Simulation summary

## orthorhombic RuV<sub>3</sub>O<sub>8</sub> [Cmmm], uniaxial [001] strain of -1%
DFT-PBE results
remark: doubtful
unit-cell parameter a: 6.545 Å
lattice parameter b: 6.595 Å
length of lattice vector c: 5.587 Å
mass density: 5.260 g cm⁻³
average nearest-neighbor distance: 1.919 Å
shortest bond length from O to its first coordination sphere: 1.908 Å

## VW [I41/amd], -4.5% biaxial strain in the (001) plane
DFT-PBEsol results
unit-cell parameter a: 5.859 Å
length of lattice vector c: 6.404 Å
mass density: 14.19 g cm⁻³
average nearest-neighbor distance: 2.618 Å
shortest bond length from W to its first coordination sphere: 2.618 Å
maximum distance from W to its first-shell neighbors: 2.618 Å

## HfTiZr2O8 [P-42m], -3% uniaxial strain along [001], other dimensions held
DFT-r2SCAN results
calculated E<sub>g</sub>^dir: 3.962 eV

## Pb2SeSO6 [Pm], -2% biaxial strain in the (010) plane
SevenNet-0 (machine-learned potential) results
volume: 15.7 Å³/atom

## monoclinic Cd<sub>3</sub>HgS<sub>2</sub>Se<sub>2</sub> [Pm]
DFT-PBE results
volume: 28.2 Å³/atom

## Sc2YAlN4 [Cm], on the lattice of Sc2AlInN4
DFT-PBEsol results
average nearest-neighbor distance: 2.136 Å
mean Y-site bond distance (CN = 6): 2.299 Å

## rhombohedral InP [R-3m]
SevenNet-l3i5 (machine-learned potential) results
elastic tensor component C<sub>44</sub>: 12.49 GPa

## monoclinic TaNb<sub>2</sub>VO<sub>10</sub> [Pm], under 6 GPa
DFT-PBE results
m<sub>e</sub>*: 1.13 mₑ

## trigonal AuCuSnBi [P3m1]
DFT-PBEsol results
ΔE<sub>f</sub>: -0.06 eV atom⁻¹

## Ag2TaNbO6 [R3]
DFT-PBE results
calculated E<sub>g</sub>^dir: 2.092 eV

## tetragonal Cu<sub>2</sub>GaAlTe<sub>4</sub> [I-4], +1% biaxial strain parallel to (001)
DFT-PBEsol results
energy difference ΔE with respect to the unstrained lattice: 1.126 meV atom⁻¹
half-trace of the in-plane stress tensor (compression negative): 0.695 GPa

## Ge2S3Se [P3m1], on the lattice of Sn2S3Se
PBE+D3(BJ) results
elastic tensor component C<sub>44</sub>: 9.53 GPa
Poisson's ratio ν<sub>H</sub> in the Hill approximation: 0.148

## cubic LaZn [Pm-3m]
DFT-r2SCAN results
volume: 26.5 Å³/atom
expt.: volume 26.37 Å³/atom (diffraction)

## cubic PbTaO<sub>3</sub> [Pm-3m], under 20 GPa
optB88-vdW results
volume: 12.5 Å³/atom

## β-Si3N4 [P63/m]
DFT-PBE results
directionally averaged hole effective mass (harmonic mean): 1.039 mₑ

## triclinic V<sub>2</sub>Ni<sub>3</sub>P<sub>2</sub>O<sub>14</sub> [P-1]
PBE+U results
unit-cell parameter a: 4.863 Å
lattice parameter b: 7.629 Å
length of lattice vector c: 8.040 Å

## HfSi5C6 [P3m1]
PET-OMAD-S (machine-learned potential) results
lowest Γ-point phonon frequency excluding acoustic modes (imaginary reported as negative): -40.24 cm^-1

## orthorhombic MnCoB<sub>2</sub> [Pmn2<sub>1</sub>], under uniaxial strain of +2.4% in the [001] direction, other dimensions fixed
CHGNet 0.3.0 (machine-learned potential) results
energy difference ΔE with respect to the unstrained lattice: 4.431 meV atom⁻¹
uniaxial stress (tension positive): 7.259 GPa

## HfGeSi2O8 [Pmmm]
SevenNet-0 (machine-learned potential) results
Hill shear modulus: 126.7 GPa
modulus of elasticity (Hill average): 323.9 GPa
Poisson's ratio ν<sub>H</sub> in the Hill approximation: 0.278
longitudinal wave speed c<sub>L</sub> in a polycrystal: 8.134 km/s
isotropic aggregate V<sub>S</sub>: 4.508 km/s
θ<sub>D</sub> from elastic constants: 702.0 K

## orthorhombic HfZrNbN<sub>3</sub> [Imm2]
DFT-PBEsol results
volume: 11.2 Å³/atom

## PdCoOSe [R3m]
DFT-PBE results
DOS within ~0.2 eV of E<sub>F</sub>: 0.701 states/eV per atom
average Fermi velocity: 1.924 10⁵ m/s

## ZrMoRu2N2 [P4mm]
DFT (LDA) results
remark: doubtful
shortest bond length from Zr to its first coordination sphere: 2.135 Å
maximum distance from Zr to its first-shell neighbors: 2.135 Å

## BP, atomically thin sheet
GFN1-xTB (tight binding) results
lowest Γ-point phonon frequency excluding acoustic modes (imaginary reported as negative): -232.4 cm^-1

## hexagonal KAs<sub>4</sub>O<sub>6</sub>I [P6/mmm]
SCAN results
directionally averaged hole effective mass (harmonic mean): 1.097 mₑ

## monoclinic RbAgAu<sub>6</sub>S<sub>4</sub> [Cm], uniaxial [010] strain of +2%
DFT-PBE results
directionally averaged hole effective mass (harmonic mean): 1.891 mₑ
energy difference ΔE with respect to the unstrained lattice: 4.732 meV atom⁻¹
uniaxial stress (tension positive): 2.724 GPa

## rhombohedral InAlO<sub>3</sub> [R3c], +4.5% biaxial strain parallel to (0001)
DFT-PBE results
volume: 11.2 Å³/atom

## orthorhombic La<sub>11</sub>Co<sub>4</sub>Tl<sub>4</sub>In<sub>5</sub> [Cmmm]
DFT-PBE results
magnetic moment per atom: 0.00 μB/atom

## tetragonal ordered Zr<sub>0.25</sub>Ti<sub>0.75</sub>O<sub>2</sub> [P-4m2], -1.2% biaxial strain parallel to (110)
DFT-PBE results
volume: 12.3 Å³/atom

## zincblende MnTe, under 3 GPa
DFT-PBE results
volume: 30.3 Å³/atom
expt.: MnTe (P63/mmc) at ambient pressure: volume 25.20 Å³/atom (diffraction)

## Li4SrSe2I2 [P4/mmm]
DFT-PBEsol results
bulk modulus: 24 GPa

## monoclinic Ta<sub>3</sub>Ge<sub>2</sub>Si<sub>4</sub> [C2]
PET-OMat-S (machine-learned potential) results
bulk modulus: 171 GPa

## AlPO4 [I-4]
PW91 results
calculated E<sub>g</sub>^dir: 6.278 eV